{"formula": "Ca3Mg3In2(10-10) surface", "sg": "No. 189", "case": "13.9 Å thin film", "xc": "TM", "density of electronic states g(E) within roughly 0.2 eV on either side of the Fermi level [states/eV per atom]": 0.787}
{"formula": "TaMo3S7Te", "sg": "No. 156", "xc": "HSE06+D3(BJ)", "density of electronic states g(E) within roughly 0.4 eV on either side of the Fermi level [states/eV per atom]": 0.183}
{"formula": "ordered In0.2Ga0.8As(010) surface", "sg": "No. 8", "case": "4.1 Å thin film", "xc": "r²SCAN", "ionization potential (IP) [eV]": 5.44}
{"formula": "TaRuPt4", "sg": "No. 216", "xc": "HSE06", "magnetic moment [μB/atom]": 0.23}
{"formula": "ordered AlAs0.2Sb0.8", "sg": "No. 82", "xc": "HSE12", "calculated maximum gap around the Fermi energy [eV]": 2.061, "calculated energy gap between occupied and unoccupied states [eV]": 2.061}
{"formula": "Hf2ZrS2Se4", "sg": "C2/m", "xc": "r²SCAN+D3(BJ)", "cell volume per atom [A^3/atom]": 24.5}
{"formula": "Nb6WZn", "sg": "No. 139", "case": "neutral vacant W site, vs. pure elements, 32 atoms/cell", "xc": "PET-OMat-S (machine-learned potential)", "E_form [eV]": 1.75}
{"formula": "ordered Mg0.5Zn0.5Hf2(101) surface", "sg": "No. 123", "case": "12.2 Å thin film", "xc": "GGA-PBEsol", "γ_surf [J/m^2]": 1.90}
{"formula": "BaBeAsH", "sg": "P3m1", "xc": "revTPSS", "cell volume per atom [A^3/atom]": 18.2}
{"formula": "PtSnSe", "case": "(100)-oriented film, thickness of about 9 Å, with substitution of the outermost Sn by Si", "xc": "r²SCAN", "calculated E_g^dir [eV]": 0.390}
{"formula": "SnPb5S3Te3", "sg": "No. 8", "xc": "r²SCAN", "calculated band gap [eV]": 0.77}
{"formula": "vanadium(10-10) surface", "sg": "No. 229", "case": "11.1 Å thin film", "xc": "LDA", "calculated band gap [eV]": 0.00, "measured": "bulk V (Im-3m): band gap = 0 eV (a metal, no gap)"}
{"formula": "cesium hexachlorocerate(IV)", "sg": "No. 164", "case": "(0001) surface plane, 6.0 Å thin film", "xc": "r²SCAN", "calculated E_g^dir [eV]": 2.038}
{"formula": "Cs3AuGe4(100) surface", "sg": "No. 59", "case": "10.7 Å thin film", "xc": "HSE06", "γ_surf [J/m^2]": 0.27}
{"formula": "TaMoCN", "sg": "No. 164", "case": "neutral O at an interstitial site, 32-site supercell", "xc": "r²SCAN+rVV10", "density of electronic states g(E) within roughly 0.4 eV on either side of the Fermi level [states/eV per atom]": 0.330}
{"formula": "α-dicobalt silicide", "case": "Li dopant on a Co site (site 1 of 2), on 1 of 16 sublattice sites", "xc": "PBEsol+DMFT", "maximum long-time d-shell magnetic moment in the paramagnetic phase [Bohr magnetons]": 0.330, "max. d-shell μ_inst [Bohr magnetons]": 1.409}